- Mn3Sb (space group Pm-3m): PBE compression modulus 172 GPa
- Sn4Ge3 (space group C2/m): LAK (remark: doubtful: it includes the strain energy of another functional's geometry) formation energy per atom 0.5 eV/atom
- LuIn2Ge (space group P4/mmm): revTPSS calculated Eg 0.0 eV
- SnGeO4 (space group I41md), +1.5% biaxial strain in the (001) plane: revPBE+D3 calculated Eg^dir 0.301 eV
- antifluorite magnesium plumbide, +2% uniaxial strain along [110]: PET-OMat-S (machine-learned potential) total energy per atom referenced to zero strain 1.802 meV atom⁻¹, longitudinal stress in uniaxial tension (+) or compression (−) 1.070 GPa
- silver nitrate (space group R-3c): PBE cell length a 5.213 Å, c lattice constant 17.71 Å, ρ 4.061 g/cc, average nearest-neighbour interatomic distance 1.518 Å; vs observed: a = 5.174, c = 17.018 Å (calcite type (NaNO3 structure), hexagonal cell, 483 K); AgNO3 (orthorhombic, Pbca): density 4.35 g/cm³
- Si6Ge5Sn (space group Cm), +1.5% shear strain between [010] and [100]: PBE average nearest-neighbour interatomic distance 2.413 Å, smallest first-neighbour distance of tin 2.547 Å, longest Sn bond length in the first coordination shell 2.642 Å
- HfAl (space group Imma): MACE-MPA-0 (machine-learned potential) E − E(P-6m2 ordering) -108.8 meV atom⁻¹
- Ti3VO8 (space group C2/m), +3.6% shear strain between [010] and [100]: PBE highest spin magnetic moment among all atomic sites 0.873 μ_B, total energy per atom referenced to zero strain 4.499 meV atom⁻¹, shear stress component 3.910 GPa
- CsScBr2Cl (space group P4/mmm), +2.25% biaxial strain in the (110) plane: PBE N(E) within ~0.2 eV of EF 0.567 states/eV per atom
- Li2CdNb2O7 (space group I4/mmm): PBE formation energy per atom -2.3 eV/atom
- CaTi4S8 (space group R-3m): PBE V/N 21 Å3/atom
- Mg2CdZn5O8 (space group R3m), +1.5% biaxial strain in the (0001) plane, other dimensions held: PBE total energy per atom referenced to zero strain 3.655 meV atom⁻¹, average of the two in-plane principal stresses (tension taken as positive) 3.807 GPa
- TaNb2BiO10 (space group P-4): PBE (remark: doubtful) directionally averaged hole effective mass (harmonic mean) 2.098 mₑ
- CuPt-ordered AlGaAs2 (space group R3m): MACE-MPA-0 (machine-learned potential) formation energy per atom -0.4 eV/atom
- W2ReO9 (space group P-3m1), +0.8% biaxial strain in the (0001) plane: PBEsol cell length a 5.410 Å, c lattice constant 6.506 Å, ρ 7.028 g/cc, average nearest-neighbour interatomic distance 1.890 Å, smallest first-neighbour distance of oxygen 1.883 Å, longest O bond length in the first coordination shell 1.922 Å
- Co3Ir2Si10 (space group R-3m), -0.8% biaxial strain in the (010) plane: PET-OMat-S (machine-learned potential) total energy per atom referenced to zero strain 1.288 meV atom⁻¹, average of the two in-plane principal stresses (tension taken as positive) -1.836 GPa
- SbB3O6 (space group C2): GW (G0W0 from PBE) calculated Eg^dir 6.357 eV
- MnFePt2Ni4 (space group C2/m), +2.25% uniaxial strain along [001]: RPBE net spin moment 1.2 Bohr magnetons per atom
- MgCdGe2P4 (space group I-4), -1.2% biaxial strain in the (001) plane: PET-OMat-S (machine-learned potential) V/N 23 Å3/atom
- GaAl2N2Sb (space group P21): HSE06@PBE calculated Eg^dir 1.711 eV
- Sb3GaP4 (space group Cm): PBEsol (remark: without LO-TO splitting) highest optical phonon frequency at Γ 302 cm-1
- SiGe5N8 (space group Cc), -2.4% biaxial strain in the (001) plane: r²SCAN effective mass of electrons 0.32 mₑ
- InScN2 (space group P3m1): PBEsol calculated Eg 1.4 eV
- TeSMo2O12 (space group I4mm): PBE V/N 16 Å3/atom
- MnFe (space group P4/mmm): r²SCAN (remark: doubtful: the run may have ended in a false, metastable or unconverged electronic or spin state) N(E) within ~0.2 eV of EF 1.404 states/eV per atom, average Fermi velocity 3.291 10⁵ m/s
- CdHgZn2S4 (space group P3m1), +1% biaxial strain in the (0001) plane: HSE06@PBE calculated Eg^dir 1.670 eV
- SnPtSe4 (space group P2/c), -1.6% uniaxial strain along [010]: rev-vdW-DF2 cell length a 5.897 Å, lattice parameter b 7.518 Å, c lattice constant 6.566 Å, ρ 7.216 g/cc, average nearest-neighbour interatomic distance 2.562 Å, smallest first-neighbour distance of tin 2.707 Å
- Ga4Sb3N (space group P-43m): r²SCAN ρ 5.798 g/cc, average nearest-neighbour interatomic distance 2.293 Å, cell length a 5.734 Å, average of the 4 shortest interatomic distances from the N site 2.083 Å
- bismuth-V: MS2 V/N 30 Å3/atom; vs observed: Bi (R-3m): volume 35.38 Å³/atom (diffraction)
- HfTi3O8 (space group Pmm2): CHGNet 0.3.0 (machine-learned potential) (remark: doubtful: it relaxed to a cell whose proportions differ from the given one's by over 8%) V/N 14 Å3/atom
- yttrium orthoaluminate (space group R-3): WC directionally averaged hole effective mass (harmonic mean) 1.610 mₑ